CoNi5 (P2/m) / DFT (PBEsol) / cell volume per atom 10 A^3/atom
L21 Fe2MnSi / PET-OMat-S (machine-learned potential) / cell volume per atom 11 A^3/atom; vs experimental value: volume = 10.92 Å³/atom (diffraction)
orthorhombic AlCoO4 (Cmmm) / HSE06 hybrid DFT / cell volume per atom 9 A^3/atom
orthorhombic Zn8Au3AgZr4 (Imm2) / HSE06 hybrid DFT / cell volume per atom 17 A^3/atom
monoclinic Ni2Pt2Ru3IrSi8 (Cm) / N12 / cell volume per atom 13 A^3/atom
PdSi2 (Pnnm) / DFT (PBEsol) / cell volume per atom 16 A^3/atom
orthorhombic ZrHfBa3O7 (Cmcm) / MACE-MPA-0 (machine-learned potential) / cell volume per atom 16 A^3/atom
orthorhombic VOBr2 (vanadyl dibromide) (Immm) / rVV10 / cell volume per atom 21 A^3/atom
MgHg3STe3 (Pm) / MACE-MPA-0 (machine-learned potential) / cell volume per atom 34 A^3/atom
rhombohedral Ti5Si (R32) / MACE-MPA-0 (machine-learned potential) / cell volume per atom 16 A^3/atom
monoclinic DyNbO4 (dysprosium orthoniobate) (C2/c) / DFT (PBEsol) / cell volume per atom 12 A^3/atom
monoclinic As (arsenic) (C2/m) / DFT (PBEsol) / cell volume per atom 20 A^3/atom; vs experimental value: As (R-3m): volume = 21.52 Å³/atom (299 K, diffraction)
trigonal Ag3Sc2YS6 (P31m) / HSE06 hybrid DFT / cell volume per atom 22 A^3/atom
Co2Al3 (P-3m1) / PET-OMat-S (machine-learned potential) / cell volume per atom 14 A^3/atom
SrNa2SeS (C2/m) / SevenNet-0 (machine-learned potential) / cell volume per atom 27 A^3/atom
AgCd2BSe4 (I-4) / r2SCANh / cell volume per atom 24 A^3/atom
tetragonal MnKSb (P4/nmm) / DFT (PBEsol) (remark: not the ground state) / cell volume per atom 28 A^3/atom; vs experimental value: volume = 29.00 Å³/atom (diffraction)
cubic NaKRbSb (F-43m) / PET-OMat-S (machine-learned potential) / cell volume per atom 36 A^3/atom
4Ha-tantalum(IV) selenide / r2SCAN+D3(BJ) / cell volume per atom 22 A^3/atom; vs experimental value: TaSe2 (P63/mmc): volume = 21.67 Å³/atom (diffraction)
tetragonal In2AuNi2 (P4/mbm) / r2SCAN+rVV10 / cell volume per atom 16 A^3/atom
monoclinic Cr2FeSe4 (C2/m) / DFT (PBEsol) / cell volume per atom 17 A^3/atom
orthorhombic SnRu (Cmmm) / PET-OMat-S (machine-learned potential) / cell volume per atom 20 A^3/atom
Ca2Pd3Pt3Al4 (Cmmm) / DFT (PBEsol) / cell volume per atom 17 A^3/atom
tetragonal NiCuO2 (I4122) / MACE-MPA-0 (machine-learned potential) / cell volume per atom 11 A^3/atom
Co4SiGe3 (Cm) / BEEF-vdW / cell volume per atom 13 A^3/atom
tetragonal ordered EuRhAl4Si0.5Ge1.5 (I4mm) / MACE-MPA-0 (machine-learned potential) / cell volume per atom 19 A^3/atom
orthorhombic TiSnAu2Te4 (Fmm2) / r2SCAN meta-GGA / cell volume per atom 33 A^3/atom
TiCoGe (Pnma) / DFT (PBEsol) / cell volume per atom 13 A^3/atom
trigonal ordered PbHgSe0.5S1.5 (P3m1) / r2SCAN meta-GGA / cell volume per atom 28 A^3/atom
orthorhombic Cd3S2Te (Fdd2) / DFT (PBEsol) / cell volume per atom 28 A^3/atom
cubic PtSbTe (P213) / r2SCAN meta-GGA / cell volume per atom 24 A^3/atom
Sc2CoAl3 (P63/mmc) / r2SCAN meta-GGA / cell volume per atom 16 A^3/atom